- SrCaZrTiO<sub>6</sub> (I-4), +1% uniaxial strain parallel to [100]: PET-MAD-S 1.6+D3(BJ) (machine-learned potential) volume per atom 12.4 Å3/atom
- kyanite (Al<sub>2</sub>SiO<sub>5</sub>) (P-1), +3% uniaxial strain parallel to [001]: DFT (PBEsol) volume per atom 9.4 Å3/atom; vs lab value: unstrained Al2SiO5 (P-1): volume = 9.17 Å³/atom (298 K, diffraction)
- La3ScO6 (Cm): MACE-MPA-0 (machine-learned potential) volume per atom 16.8 Å3/atom
- W3MoSe12 (P4/mmm): PET-MAD-S 1.6 (machine-learned potential) volume per atom 29.3 Å3/atom